PBEsol gives cubic zinc(II) sulfide (+0.8% biaxial strain in the (001) plane) an incompressibility of 78 GPa. In the lab, unstrained ZnS (F-43m) shows a bulk modulus of 77.1 GPa. vdW-DF2 gives tungsten(IV) telluride (#160) a volume of 30.2 A^3/atom.